Simulation summary

Q: What does GW (G0W0 from r2SCAN) give for Ta2O5 (Pmmn, #59) (+1.5% uniaxial strain along [010])?
A: The computed band gap is 3.78 eV.
As measured, unstrained Ta2O5 (Amm2) has a band gap of 4.0 eV (powder, diffuse reflectance).

Q: What does DFT (r2SCAN) give for Co3Cu (Immm)?
A: The net moment is 1.43 μB per atom.

Q: What does LAK give for MgPtPd2 (P4/mmm, #123)?
A: The density of states within about 0.2 eV of the Fermi level is 0.911 states/eV per atom and the mean Fermi velocity is 3.860 10⁵ m/s.

Q: What does rev-vdW-DF2 give for Pd7Ag (Fm-3m, #225)?
A: The energy of formation is -0.01 eV per atom.

Task: estimate the DFT (r2SCAN) result for Ta10MoW (C2/m) (+1.5% biaxial strain in the (001) plane, other dimensions held).
Answer: lowest optical phonon at the zone centre (negative if imaginary) 61.72 cm⁻¹

Q: What does r2SCAN+SOC give for NbMoSi2 (Imm2, #44) (on the lattice of NbMoAs2)?
A: The density of states within about 0.2 eV of the Fermi level is 0.630 states/eV per atom and the mean Fermi velocity is 3.116 10⁵ m/s.

Task: estimate the DFT (PBEsol) result for Cd2Be2STe3 (P3m1, #156).
Answer: volume 25.7 Å³ per atom

Q: What does rev-vdW-DF2 give for CdI2-type SiS2 (+1% uniaxial strain along [11-20])?
A: The volume is 18.3 Å³ per atom.
In the lab, unstrained SiS2 (I-42d) shows a volume of 21.34 Å³/atom (diffraction).

Task: estimate the RPA@r2SCAN result for Mo2S2SeTe (P3m1).
Answer: energy of formation -0.52 eV per atom

Q: What does DFT (PBEsol) give for hexagonal LiO (P63/mmc) (-0.8% biaxial strain in the (0001) plane)?
A: The volume is 7.9 Å³ per atom.
When unstrained LiO (P63/mmc) is measured, the volume is 8.37 Å³/atom (diffraction).

Q: What does HSE06+D3(BJ) give for P2S3 (Pnma, #62)?
A: The lowest optical phonon at the zone centre (negative if imaginary) is -139.2 cm⁻¹.

Task: estimate the DFT (PBEsol) result for Ba2IrCu (R3m, #160) (+0.75% biaxial strain in the (0001) plane).
Answer: density of states within about 0.2 eV of the Fermi level 0.453 states/eV per atom, energy relative to the unstrained cell 1.153 meV/atom and mean in-plane stress, positive in tension 0.740 GPa

Task: estimate the DFT (r2SCAN) result for Zr2P2TeSe (Imm2, #44).
Answer: lowest optical phonon at the zone centre (negative if imaginary) 107.7 cm⁻¹

Task: estimate the mBJ result for ZrPd2O6 (P-31m, #162).
Answer: mean electron mass 0.88 electron masses

Q: What does N12 give for V2FeNi9 (Immm, #71)?
A: The volume is 10.7 Å³ per atom.

Task: estimate the hybrid DFT (HSE06) result for WRu3 (Pm-3m).
Answer: density of states within about 0.2 eV of the Fermi level 0.695 states/eV per atom and mean Fermi velocity 6.011 10⁵ m/s

Task: estimate the SOGGA result for TaW3Ru2 (Cmm2, #35).
Answer: density of states within about 0.2 eV of the Fermi level 0.895 states/eV per atom

Task: estimate the hybrid DFT (HSE06) result for MgGeO3 ilmenite (+3% biaxial strain in the (10-10) plane) (remark: without LO-TO splitting).
Answer: top optical phonon 700 cm⁻¹
Measurements on unstrained MgGeO3 (R-3) find a highest zone-centre phonon of 719 cm⁻¹ (powder, 293 K, Raman spectroscopy).

Q: What does PET-OMat-S (machine-learned potential) give for ZnAu2Al (P4/mmm, #123) (remark: doubtful: it relaxed to a cell whose proportions differ from the given one's by over 8%; without LO-TO splitting)?
A: The top optical phonon is 233 cm⁻¹.

Q: What does BEEF-vdW give for Li2TlCl3 (Immm)?
A: The volume is 23.6 Å³ per atom.

Task: estimate the hybrid DFT (HSE06) result for KLaGeF6 (P3, #143).
Answer: elastic constant C13 18.64 GPa, elastic constant C33 100.3 GPa, elastic constant C44 17.75 GPa, Poisson's ratio (Hill average) 0.261, longitudinal speed of sound in a polycrystal 3.946 km/s and transverse speed of sound in a polycrystal 2.243 km/s

Q: What does DFT (PBEsol) give for Ga4BP4Sb (R3m) (at 3 GPa)?
A: The volume is 19.1 Å³ per atom.

Task: estimate the hybrid DFT (HSE06) result for MgCdZn3S5 (R3m).
Answer: lowest optical phonon at the zone centre (negative if imaginary) 36.78 cm⁻¹

Q: What does DFT (PBEsol) give for Ta3Co4Rh (Cmmm) (remark: doubtful: the cell and its end members may not have kept one structure)?
A: The energy of mixing from Ta3Rh5 and Ta3Co5 in the Cmmm structure is 7.313 meV/atom.